Calculated properties

- rock-salt potassium bromide: HSE06@PBE theoretical smallest direct gap 5.521 eV; vs measured: band gap 7.5 eV
- zinc-blende CdTe (F-43m), +3.6% uniaxial strain along [001], other dimensions held: PBE+D3(BJ) (remark: without LO-TO splitting) top optical phonon 146 cm-1; vs measured: unstrained CdTe (F-43m): highest zone-centre phonon 141 cm⁻¹ (Raman scattering)
- Ti7CN6 (R-3m, No. 166), uniaxial ε_[0001] = +2.4%, ε⊥ = 0: PBE mean distance to the nearest neighbour 2.142 Å, shortest distance from N to its first shell of neighbours 2.139 Å, longest distance from N to its first shell of neighbours 2.178 Å
- WSSe (P-6m2), -2.4% biaxial strain in the (0001) plane: PBE+D3(BJ) volume 17.8 Å³/atom
- double perovskite Ba2ScNbO6: PBE (remark: without LO-TO splitting) top optical phonon 763 cm-1
- PdTa2P3F3 (Cm, No. 8): LDA volume 15.1 Å³/atom
- SnPbSeTe (P4/mmm, No. 123), +1.5% strain applied along the [001] axis: PBEsol volume 30.3 Å³/atom
- W2MoO9 (Cmmm, No. 65), +1% strain applied along the [010] axis: PBEsol longest distance from O to its first shell of neighbours 1.917 Å, mean transverse strain -0.127 %
- In3GaN3As (P3m1, No. 156), +4.5% shear deformation between [0001] and [11-20]: PET-OMAD-S (machine-learned potential) lowest optical phonon at the zone centre (negative if imaginary) 40.53 cm⁻¹
- Ga7N3As3Bi (R3m, No. 160): LDA volume 17.9 Å³/atom
- MgZnO2 (Ima2): PBE+D3(BJ) volume 12.7 Å³/atom
- HfTi7Si8 (Pm, No. 6): r2SCAN volume 15.0 Å³/atom
- cubic perovskite cesium cadmium bromide (Pm-3m, No. 221): r2SCAN density 4.713 g/cm³, mean distance to the nearest neighbour 3.005 Å, lattice constant a 5.549 Å, mean distance from the Cd site to its 6 nearest neighbours 2.775 Å; vs measured: a = 5.33 Å (diffraction); CsCdBr3 (hexagonal, P63/mmc): density 4.77 g/cm³
- BaSrSi4 (P2/m, No. 10), under biaxial strain of +1.5% in the (010) plane, other dimensions fixed: LDA density of states within about 0.2 eV of the Fermi level 0.257 states/eV per atom, energy relative to the unstrained cell 4.403 meV/atom, mean in-plane stress, positive in tension 1.963 GPa
- TiVSi2 (Pmmm): PET-OMat-S (machine-learned potential) lowest optical phonon at the zone centre (negative if imaginary) 59.39 cm⁻¹
- cubic perovskite sodium tantalate, +3% shear deformation between [110] and [001]: LDA energy relative to the unstrained cell 2.672 meV/atom, shear stress 2.355 GPa
- MnFePtPd9 (P3m1, No. 156): PET-OMat-S (machine-learned potential) energy of formation -0.14 eV/atom
- Mg2ZrSiO6 (R3, No. 146): PBEsol+U theoretical band gap 4.55 eV
- GeSi2 (P-3m1, No. 164): HSE06 theoretical smallest direct gap 1.794 eV
- Mn2MgF6 (P-3m1): PBE (remark: not the ground state; doubtful) hole mass (harmonic mean over directions) 4.120 m_e
- TiSeTe (P-6m2, No. 187), using the MoSeTe cell parameters: optB88-vdW density of states within about 0.2 eV of the Fermi level 0.643 states/eV per atom
- MgMn4S6 (R-3, No. 148): PET-OMat-S (machine-learned potential) volume 17.8 Å³/atom
- BN (boron nitride), isolated sheet: revPBE+D3(BJ) mean electron mass 0.89 m_e
- Si6Ge5Sn (P3m1, No. 156): r2SCAN energy of formation 0.06 eV/atom